DFT results

r2SCAN meta-GGA run on Mn3Sn (space group Pm-3n) (remark: not the ground state) finished: magnetic moment per atom = 2.83 Bohr magnetons per atom
AM05 run on Fe5NiSi2 (space group P-4m2) finished: magnetic moment per atom = 1.17 Bohr magnetons per atom
DFT (PBEsol) run on RuCoNiCu2Al5 (space group Amm2), -1.2% uniaxial strain along [001] finished: magnetic moment per atom = 0.01 Bohr magnetons per atom
DFT (PBEsol) run on UPd5Al2 (space group I4/mmm) finished: magnetic moment per atom = 0.27 Bohr magnetons per atom
HSEsol run on CuFeO2 (space group C2/m) finished: magnetic moment per atom = 0.00 Bohr magnetons per atom [experiment: CuFeO2 (delafossite, rhombohedral, R-3m): saturation moment per atom = 1.25 μB (powder, in a saturating field, 8 K, pulsed-field magnetization)]
r2SCAN meta-GGA run on Ti5VAlC3 (space group R3m), [0001] axis strained uniaxially by +0.5% finished: magnetic moment per atom = 0.10 Bohr magnetons per atom
DFT (PBEsol) run on B1 USb finished: magnetic moment per atom = 1.31 Bohr magnetons per atom
DFT-LDA run on Fe2Ni9Ge (space group P4/mmm) finished: magnetic moment per atom = 0.83 Bohr magnetons per atom
r2SCAN+rVV10 run on Mn3AlB4 (space group Pmmm), biaxially strained by -1% in the (001) plane finished: magnetic moment per atom = 0.81 Bohr magnetons per atom
DFT-LDA run on Ru3Ni2 (space group R-3m) finished: magnetic moment per atom = 0.12 Bohr magnetons per atom
optB88-vdW run on Mn2NiMoO6 (space group R3) (remark: doubtful) finished: magnetic moment per atom = 0.77 Bohr magnetons per atom
DFT (PBEsol) run on BaLaFeTaO6 (space group Cm), keeping the BaLaFeBiO6 lattice finished: magnetic moment per atom = 0.40 Bohr magnetons per atom
r2SCAN meta-GGA run on Li2MnSiSe4 (space group I-42m), biaxially strained by +2.25% in the (001) plane finished: magnetic moment per atom = 0.62 Bohr magnetons per atom
HSE06 hybrid DFT run on PtRuF6 (space group P312) finished: magnetic moment per atom = 0.00 Bohr magnetons per atom
MN15-L run on BaVCoP2 (space group I-4m2) (remark: doubtful) finished: magnetic moment per atom = 0.00 Bohr magnetons per atom
PBEsol+SOC run on Pb2MnNSb (space group P4/mmm), keeping the Pb2CaNSb lattice finished: magnetic moment per atom = 0.98 Bohr magnetons per atom
DFT (PBEsol) run on Zr3Cr2Cu (space group Cmmm) finished: magnetic moment per atom = 0.41 Bohr magnetons per atom
vdW-DF-C09 run on RhSeSO8 (space group Cm), external pressure of 4 GPa finished: magnetic moment per atom = 0.09 Bohr magnetons per atom
HSEsol run on RhCo2Cu2Al (space group Imm2) finished: magnetic moment per atom = 0.78 Bohr magnetons per atom
revTPSS run on Fe3Co2Pt (space group P-3m1) finished: magnetic moment per atom = 2.17 Bohr magnetons per atom
r2SCAN meta-GGA run on HfMnCoPt (space group Pmmm), biaxially strained by -1% in the (001) plane finished: magnetic moment per atom = 1.00 Bohr magnetons per atom
r2SCAN meta-GGA run on BaVS3 (space group Pm-3m), external pressure of 6 GPa (remark: doubtful) finished: magnetic moment per atom = 0.19 Bohr magnetons per atom
PBEsol+SOC run on Co6PtGe4 (space group P3m1), biaxially strained by +3% in the (0001) plane finished: magnetic moment per atom = 0.34 Bohr magnetons per atom
DFT-LDA run on VAu3 (space group Pm-3m), spins tetrahedral finished: magnetic moment per atom = 0.00 Bohr magnetons per atom